Calculated properties

orthorhombic LaTaON$_2$ in Fmmm, No. 69
functional: DFT-HSE06
theoretical E$_g$: 1.64 eV
measured: LaTaON2 (perovskite): optical gap 2.0 eV (powder, 298 K, diffuse reflectance onset)

hexagonal YPtAs in P6$_3$/mmc, No. 194, non-spin-polarized
functional: DFT-r2SCAN
formation enthalpy: -1.38 eV atom⁻¹

orthorhombic LuNiB$_4$ in Pbam, No. 55
functional: DFT-r2SCAN
atomic volume: 9.2 Å3/atom

orthorhombic LaRhAl$_4$ in Pmma, No. 51, non-spin-polarized
functional: DFT-r2SCAN
formation enthalpy: -0.73 eV atom⁻¹

orthorhombic LaNiH$_4$ in Cmcm, No. 63
functional: DFT-r2SCAN
ρ$_{calc}$: 5.87 g cm⁻³
cohesive energy: 3.54 eV atom⁻¹
DOS at the Fermi level: 0.17 per eV per atom

monoclinic Li$_2$CoSiO$_4$ in Pc, No. 7, double counting: following, kelvin: 600
functional: PBEsol+DMFT at 600 K, paramagnetic
largest screened local moment along one axis from paramagnetic DMFT: 2.9 μB
largest unscreened (instantaneous) local moment along one axis within DMFT: 2.89 μB

tetragonal RbYW$_2$O$_8$ in P4/nnc, No. 126
functional: DFT-HSE06
net magnetization: 0.00 μ_B/atom

tetragonal RbPd$_2$As$_2$ in I4/mmm, No. 139
functional: DFT-r2SCAN
theoretical E$_g$: 0.00 eV

monoclinic CsVP$_2$O$_7$ in P2$_1$/c, No. 14
functional: r²SCAN+U
atomic volume: 14.3 Å3/atom
measured: volume 14.11 Å³/atom (diffraction)

LiBO2 in P21/c
functional: DFT-r2SCAN
elastic shear modulus: 37 GPa
E-modulus: 92 GPa

hexagonal Ti$_5$P$_3$H in P6$_3$/mcm, No. 193
functional: DFT-r2SCAN
ρ$_{calc}$: 4.80 g cm⁻³
energy relative to competing phases: 26 meV per atom
cohesive energy: 5.12 eV atom⁻¹
DOS at the Fermi level: 0.60 per eV per atom

triclinic Li$_3$Tl$_3$Br$_{10}$ in P-1, No. 2
functional: r²SCAN+rVV10
atomic volume: 27.8 Å3/atom

SrBe2(PO4)2 in P-3
functional: DFT-HSE06
theoretical direct gap E$_g$^dir: 8.05 eV

monoclinic KBiHf$_2$O$_6$ in P2$_1$/m, No. 11
functional: DFT-PBE
formation enthalpy: -2.60 eV atom⁻¹

monoclinic Cs$_9$Ni$_8$O$_{17}$ in Cm, No. 8
functional: r²SCAN+U
remark: the magnetic order is undecided
net magnetization: 0.24 μ_B/atom

K5Mn3F12 in P4/m
functional: r²SCAN+U
theoretical E$_g$: 0.80 eV